Q: What does r²SCAN+rVV10 give for the (100) surface plane of Mg$_{2}$Cd$_{3}$Se$_{5}$ (space group I-4m2)?
A: The surface energy is 0.5 J/m².

Q: What does DFT (PBEsol) give for hexagonal molybdenum phosphide?
A: The phonon-limited resistivity at 300 K along the best direction is 8.29 μΩ cm, the ratio of the highest to the lowest resistivity by direction is 1.37, the phonon-limited resistivity at 77 K by Ziman's formula is 0.88 μΩ cm, the rise of the phonon-limited resistivity with temperature at 300 K is 0.411 % per K, the Drude lifetime of the electrons at 300 K is 15.6 fs and the plasma energy in PBEsol is 5.56 eV.

Task: estimate the r²SCAN+U result for LaNiB3O7 (space group Cmme).
Answer: shear modulus 123 GPa and Young's modulus 308 GPa

Task: estimate the hybrid DFT (HSE06) result for As2TeSe2 (space group R-3m).
Answer: calculated band gap 0.6 eV
Measurements on As2TeSe2 (amorphous) find an optical gap of 1.01 eV (optical absorption edge).

Task: estimate the AMSET without the carriers' screening of phonons (r²SCAN's bands fitted to HSE06's, with spin-orbit coupling) result for rucklidgeite (PbBi$_{2}$Te$_{4}$).
Answer: Seebeck coefficient with 10¹⁹ electrons per cm³ at 600 K by AMSET -191 μV/K, rate at which polar phonons scatter electrons in the pure crystal at 600 K 71.5 per ps, share of polar phonons in the pure crystal's scattering of electrons at 600 K 90 % and conductivity with 10¹⁹ electrons per cm³ at 600 K by AMSET 217 S/cm

Q: What does DFT (r2SCAN) give for Zr$_{6}$RuBi$_{2}$ (space group P-62m)?
A: The formation energy is -0.4 eV per atom.

Q: What does HSEsol give for Ba$_{7}$B$_{4}$S$_{13}$ (space group C2/c)?
A: The volume is 25 Å³ per atom.
Experiment gives it a volume of 25.84 Å³/atom (diffraction).

Q: What does r²SCAN+rVV10 give for HgPt$_{2}$Te$_{3}$ (space group P-3m1)?
A: The density is 10.93 g/cm³, the energy above competing phases is -32 meV/atom, the cohesive energy is 3.81 eV/atom and the states at Fermi level is 0.20 per eV per atom.

Task: estimate the r²SCANh result for LuCuO$_{2}$ (space group R-3m).
Answer: electronic permittivity 4.44, lowest optical vibration at Γ 115 cm⁻¹ and highest vibration at Γ, with the longitudinal shift 733 cm⁻¹

Task: estimate the DFT (r2SCAN) result for the (11-1) surface plane of Ti$_{5}$N$_{2}$ (space group C2/c).
Answer: surface energy 2.4 J/m²

Q: What does DFT (r2SCAN) give for FePt$_{5}$ (space group Cmmm)?
A: The net magnetic moment is 0.9 μB per atom.

Task: estimate the r²SCAN+rVV10 result for Bi4O5Cl2 (space group P21/c).
Answer: density 7.10 g/cm³, energy above competing phases 80 meV/atom and cohesive energy 3.83 eV/atom

Q: What does DFT (r2SCAN) give for the (0001) surface plane of GaAl$_{7}$O$_{12}$ (space group R-3)?
A: The ionization potential is 6.7 eV.

Q: What does r²SCAN+rVV10 give for BaSrCuSi (space group R3m)?
A: The net magnetic moment is 0.0 μB per atom.

Task: estimate the DFT (r2SCAN) result for Hf$_{3}$Sn (space group I4/mmm).
Answer: shear modulus 69 GPa and Young's modulus 172 GPa

Q: What does DFT (r2SCAN) give for alpha-boron suboxide?
A: The density is 2.62 g/cm³, the energy above competing phases is -41 meV/atom and the cohesive energy is 6.47 eV/atom.
In experiments on B6O (R-3m), the density is 2.601 g/cm³.

Q: What does hybrid DFT (HSE06) give for Rb$_{2}$InGe$_{4}$As$_{7}$ (space group Cm)?
A: The free path beyond which half of the heat is carried at 300 K by the Boltzmann equation in HSE06 is 11.0 nm and the share of the heat-carrying phonons' scattering that is by four-phonon collisions at 300 K by the Boltzmann equation in HSE06 is 16.7 %.

Task: estimate the optB86b-vdW result for Pt$_{2}$Se$_{3}$ (space group Pmmn).
Answer: volume 23 Å³ per atom

Q: What does AMSET without the carriers' screening of phonons (r²SCAN's bands fitted to HSE06's, with spin-orbit coupling) give for chalcopyrite MgSnAs$_{2}$?
A: The share of polar phonons in the pure crystal's scattering of holes at 600 K is 91 %, the ratio of the best axis's peak power factor with holes at 600 K by AMSET to the worst axis's at that doping is 1.0, the peak power factor with holes at 600 K by AMSET along the best axis is 23.6 μW/(cm K²), the conductivity with 10¹⁹ holes per cm³ at 600 K by AMSET is 51 S/cm and the mobility with 10¹⁹ holes per cm³ at 600 K by AMSET is 32 cm²/(V s).

Task: estimate the hybrid DFT (HSE06) result for pyrite-type SnN$_{2}$.
Answer: calculated band gap 2.4 eV

Q: What does DFT (r2SCAN) give for the (101) surface of Cd2Zn2Te3Se (space group C2)?
A: The ionization potential is 5.6 eV.

Q: What does phonons at Γ and the response to a field (r²SCAN+U) give for PbCu$_{2}$O$_{2}$ (space group C2/c) (temperature: 600, bands: hse06, carriers: holes, doping: 19)?
A: The static permittivity, as AMSET was given it is 13.9 and the polar phonon's effective energy is 28 meV.

Task: estimate the DFT (r2SCAN) result for MgCdSe2 (space group I-42d).
Answer: formation energy -1.1 eV per atom

Q: What does HSEsol give for Na$_{3}$AlAs$_{2}$ (space group Ibam)?
A: The static dielectric constant is 16.

Q: What does fully quasi-harmonic phonons in HSE06 (with r²SCAN's k-mesh correction) give for AgIn$_{2}$PSe$_{2}$ (space group I-4m2)?
A: The mean linear thermal expansion at 300 K in the full quasi-harmonic approximation by HSE06 is 6.1 10⁻⁶/K.

Q: What does DD-RSH-CAM with spin-orbit coupling give for InGeSe (space group R-3m)?
A: The calculated band gap is 1.0 eV.

Q: What does r²SCAN+rVV10 give for GeSbS (space group P-1)?
A: The lattice thermal conductivity in its best direction at 300 K by the Boltzmann equation in r2SCAN is 8.38 W/(m K).

Task: estimate the DFT (r2SCAN) result for CaLa$_{3}$Ir$_{8}$ (space group R3m).
Answer: resistivity at 300 K 139 μΩ cm

Q: What does r²SCAN+rVV10 give for AlGeSe3 (space group P-31m)?
A: The bulk modulus is 36 GPa.

Task: estimate the vdW-DF-cx result for InAsSe (space group Pnma).
Answer: formation energy -0.3 eV per atom

Task: estimate the PBE0 result for LaZrSbO$_{6}$ (space group P312).
Answer: volume 14 Å³ per atom

Task: estimate the r²SCAN, from the optical spectrum result for Sc$_{2}$S (space group P4/nmm).
Answer: plasma energy of the free electrons 2.87 eV